Computed values

BaSrMo2O8 (Pm), +1.6% biaxial strain in the (100) plane
functional: PBEsol
calculated smallest valence-to-conduction band gap at the same k-point: 3.904 eV
measured: BaSrMo2O8 (alloy, I41/a): band gap 4.71 eV (nanostructure, UV-visible absorption)

AlSiTe (C2/m)
functional: rVV10
volume: 27.8 Å^3/atom

Nb5VIn2 (I4/mmm)
functional: r2SCAN+SOC
volume: 18.3 Å^3/atom

K₂SnSeTe (P2₁/m)
functional: PBEsol
average electron effective mass: 0.33 m_e

Ga2SnTe (I-42d)
functional: r²SCAN
remark: doubtful: the gap is so narrow that the bands may be inverted
average electron effective mass: 0.02 m_e

Sc3Y2GaN6 (P3m1)
functional: PBEsol
elastic stiffness coefficient c33: 192.1 GPa
elastic stiffness coefficient c44: 107.7 GPa
VRH Poisson's ratio: 0.355
polycrystalline P-wave velocity: 6.808 km s⁻¹
transverse sound velocity vt of the polycrystalline aggregate: 3.231 km s⁻¹
elastic-constant Debye temperature TD: 447.1 K

CsCl₂ (C2/m)
functional: PBEsol
remark: doubtful
a: 6.658 Å
b lattice parameter: 6.657 Å

Mg₆Ga₃Si₂Ge (C2), (001) biaxial strain, ε = -1.6%
functional: PET-OMAD-S (machine-learned potential)
lowest optical phonon frequency at Γ (imaginary shown as negative): 72.16 cm^-1

MgZn₂SSe₂ (Cmc2₁)
functional: SCAN
average electron effective mass: 0.18 m_e

Sn₂O₃ (P2₁/c)
functional: PBEsol
volume: 13.9 Å^3/atom

HfS (P6₃/mmc), constrained to the TiS lattice
functional: r²SCAN
density of electronic states g(E) within roughly 0.2 eV on either side of the Fermi level: 0.388 states/eV per atom
⟨vF⟩: 4.827 10⁵ m/s

Zn₂GeSiN₄ (I4̄2m), -2% [001] uniaxial strain
functional: PBEsol
remark: without LO-TO splitting
ω_max(Γ): 780 cm^-1

Ca₂AgIn (P4/mmm)
functional: PBEsol
lowest optical phonon frequency at Γ (imaginary shown as negative): 74.21 cm^-1

Zr3TaNi2 (Fmm2)
functional: HSE06
volume: 17.4 Å^3/atom

Ti₅Mo (P3̄m1)
functional: PBEsol
volume: 16.0 Å^3/atom

Y₄Te₃ (R3̄m)
functional: r²SCAN
elastic stiffness coefficient c33: 89.43 GPa
elastic stiffness coefficient c44: 41.75 GPa
VRH Poisson's ratio: 0.281
polycrystalline P-wave velocity: 4.137 km s⁻¹
transverse sound velocity vt of the polycrystalline aggregate: 2.284 km s⁻¹
elastic-constant Debye temperature TD: 241.9 K

LaPtAs (I4₁md), (110) biaxial strain, ε = -1.5%
functional: SevenNet-0 (machine-learned potential)
lowest optical phonon frequency at Γ (imaginary shown as negative): 42.89 cm^-1

Ga4Al2P5Sb (P3m1)
functional: r2SCAN+rVV10
remark: doubtful: the gap is so narrow that the bands may be crossed or inverted
calculated smallest valence-to-conduction band gap at the same k-point: 0.054 eV

CuTlGeS₄ (I4̄)
functional: PET-OMat-S (machine-learned potential)
elastic stiffness coefficient c44: 27.14 GPa
VRH Poisson's ratio: 0.274
polycrystalline P-wave velocity: 3.481 km s⁻¹
transverse sound velocity vt of the polycrystalline aggregate: 1.944 km s⁻¹
elastic-constant Debye temperature TD: 223.8 K

Sr₃Al₂S₆ (I4/mmm)
functional: GW (G₀W₀@r2SCAN)
calculated smallest valence-to-conduction band gap at the same k-point: 2.360 eV

Rb₂In₂SiGe₃O₁₂ (P1)
functional: PBEsol
εs: 8.7

KSnH (Ama2), (001) biaxial strain, ε = -1%
functional: PBEsol
remark: without LO-TO splitting
ω_max(Γ): 1475 cm^-1

AgNiSn (P4₂/mmc)
functional: PBEsol
lowest optical phonon frequency at Γ (imaginary shown as negative): 27.53 cm^-1

GaAsS₄ (I4̄)
functional: r2SCAN0
calculated smallest valence-to-conduction band gap at the same k-point: 4.203 eV

AsN₂F₅ (Immm)
functional: r2SCAN+D3(BJ)
calculated smallest valence-to-conduction band gap at the same k-point: 5.386 eV

Ba2FeAg (R3m)
functional: r²SCAN
magnetic moment per atom: 0.00 μB/atom

NaSnH (P2₁/m)
functional: PBEsol
remark: without LO-TO splitting
ω_max(Γ): 1377 cm^-1

MgRhCu₂ (P4/mmm)
functional: PBEsol
density of electronic states g(E) within roughly 0.4 eV on either side of the Fermi level: 0.519 states/eV per atom

PbSbO2I (Cmcm)
functional: PBEsol
Hill-averaged shear modulus GH: 25.09 GPa
Young's modulus E in the Hill approximation: 64.09 GPa
VRH Poisson's ratio: 0.277
polycrystalline P-wave velocity: 3.272 km s⁻¹
transverse sound velocity vt of the polycrystalline aggregate: 1.817 km s⁻¹
elastic-constant Debye temperature TD: 217.3 K

SrAg₂Te₂ (P3̄m1)
functional: LDA
lowest optical phonon frequency at Γ (imaginary shown as negative): 30.63 cm^-1

Be₂Cd₂STe₃ (Pmm2)
functional: AM05
remark: doubtful: it includes the strain energy of another functional's geometry
ΔEf: -0.36 eV per atom

Ti3W (Immm)
functional: PBEsol
remark: doubtful
λep: 1.300
electron MFP at 300 K: 1.477 nm